1. anatase TiO2: PET-OMat-S (machine-learned potential) average κL at 300 K 7.469 W/(m·K), κph(300 K) perpendicular to the c axis 9.045 W/(m·K), lattice thermal conductivity κL along c at 300 K 4.317 W/(m·K), directionally averaged lattice thermal conductivity at 300 K without isotope scattering 7.486 W/(m·K) [experiment: TiO2 (I41/amd): thermal conductivity = 13.9 W/(m K) (film, 345 nm, in the basal plane, 295 K, beam-offset time-domain thermoreflectance), thermal conductivity = 4.3 W/(m K) (film, 345 nm, along c, 295 K, time-domain thermoreflectance); TiO2 (anatase, I41/amd): thermal conductivity = 5.7 W/(m K) (300 nm polycrystalline sputtered film, through-thickness, electrical conductivity below 3 S/m, pulsed light heating thermoreflectance)]
2. zinc lutetium oxide ZnLu2O4 [Fd-3m]: r2SCAN (remark: doubtful) average κL at 300 K 9.227 W/(m·K), directionally averaged lattice thermal conductivity at 300 K without isotope scattering 9.260 W/(m·K)
3. ordered GaP0.25As0.75 [P-43m]: PET-MAD-S 1.6 (machine-learned potential) average κL at 300 K 31.08 W/(m·K), directionally averaged lattice thermal conductivity at 300 K without isotope scattering 31.69 W/(m·K)
4. hafnium platinum silicide HfPtSi [F-43m]: r2SCAN (remark: doubtful: two programs disagree under PBEsol) average κL at 300 K 23.05 W/(m·K), directionally averaged lattice thermal conductivity at 300 K without isotope scattering 23.92 W/(m·K)
5. zinc telluride ZnTe, ε_biax = +2.25% in the (111) plane: PET-OMAD-S (machine-learned potential) average κL at 300 K 13.85 W/(m·K), κph(300 K) perpendicular to the c axis 13.05 W/(m·K), lattice thermal conductivity κL along c at 300 K 15.44 W/(m·K), directionally averaged lattice thermal conductivity at 300 K without isotope scattering 14.28 W/(m·K) [experiment: unstrained ZnTe (F-43m): thermal conductivity = 18 W/(m K) (300 K); unstrained ZnTe (cubic, F-43m): thermal conductivity = 0.18 W/(cm K) (300 K)]
6. strontium oxide SrO2 [C2/c]: r2SCAN (remark: doubtful: two programs disagree under PBEsol) average κL at 300 K 4.146 W/(m·K), directionally averaged lattice thermal conductivity at 300 K without isotope scattering 4.152 W/(m·K)
7. FeSeS [Pmn21], +2.25% shear, axes [010] and [001]: PET-OMat-S (machine-learned potential) average κL at 300 K 23.26 W/(m·K), directionally averaged lattice thermal conductivity at 300 K without isotope scattering 25.74 W/(m·K)
8. hafnium tin oxide HfSnO4 [Cmmm], (1+1) SL: r2SCAN average κL at 300 K 33.93 W/(m·K), directionally averaged lattice thermal conductivity at 300 K without isotope scattering 34.60 W/(m·K)
9. beryllium zinc telluride BeZnTe2 [P3m1], ε_biax = -0.75% in the (0001) plane: r2SCAN average κL at 300 K 21.67 W/(m·K), κph(300 K) perpendicular to the c axis 23.71 W/(m·K), lattice thermal conductivity κL along c at 300 K 17.60 W/(m·K), directionally averaged lattice thermal conductivity at 300 K without isotope scattering 23.93 W/(m·K)
10. zinc-blende ZnS, ε_biax = -3% in the (111) plane: r2SCAN average κL at 300 K 41.29 W/(m·K), κph(300 K) perpendicular to the c axis 38.56 W/(m·K), lattice thermal conductivity κL along c at 300 K 46.76 W/(m·K), directionally averaged lattice thermal conductivity at 300 K without isotope scattering 47.85 W/(m·K) [experiment: unstrained ZnS (F-43m): thermal conductivity = 27 W/(m K) (300 K); unstrained ZnS (cubic, F-43m): thermal conductivity = 0.27 W/(cm K), or 27 W/(m K) (300 K), thermal conductivity = 26.6 W/(m K) (single crystal, 298 K)]
11. SnGeSi4 [I-4m2], +3.6% shear, axes [110] and [001]: r2SCAN (remark: doubtful: two programs disagree under PBEsol) average κL at 300 K 40.19 W/(m·K), lattice thermal conductivity κL along c at 300 K 27.10 W/(m·K), directionally averaged lattice thermal conductivity at 300 K without isotope scattering 45.88 W/(m·K)
12. ordered In0.25Al0.75P0.75As0.25 [Amm2], 1 GPa: PET-OMat-S (machine-learned potential) average κL at 300 K 23.36 W/(m·K), directionally averaged lattice thermal conductivity at 300 K without isotope scattering 23.39 W/(m·K)